DFT results

crystal, symmetry, system, functional, calculated band gap [eV], experimental value
rubidium potassium fluoride Rb2KF3, C2/c, -, r²SCAN, 6.51, -
Ga4TeSe3, -, two-dimensional crystal, PBEsol, 1.59, -
titanium oxide TiO2, Pnma, -, PBE, 2.92, "TiO2 (anatase, I41/amd): band gap 3.25 eV"
Al6P5Sb, Pmm2, -, PBE, 0.49, -
iron cobalt boride FeCoB2, I-4m2, "(100) slab, 5.8 Å thick film", PBEsol, 0.00, -
SbPO4, P21/m, -, PBEsol+D3(BJ), 3.83, -
WSSe, Pm, "two-dimensional crystal, 3-layer", optB86b-vdW, 0.90, "WSSe (P3m1): optical gap 1.89 eV (film, 1 layer, 4 K, reflectance contrast and photoluminescence)"
tetragonal HfO2, -, -, LDA, 4.46, HfO2 (amorphous): band gap 5.7 eV (electron energy loss spectroscopy)
NaNCO, R3m, -, HSE06@PBE, 5.95, -
MgO, Fm-3m, "(001) surface, 8.3 Å film", HSE06@PBE, 5.20, bulk MgO (Fm-3m): band gap 7.7 eV (approximate)
LuTiN2, P4/mmm, "(110) surface, 4.5 Å film", PBEsol, 0.00, -
In2CuPS2 (100) surface, I-4m2, 8.0 Å thick film, HSE06, 0.84, -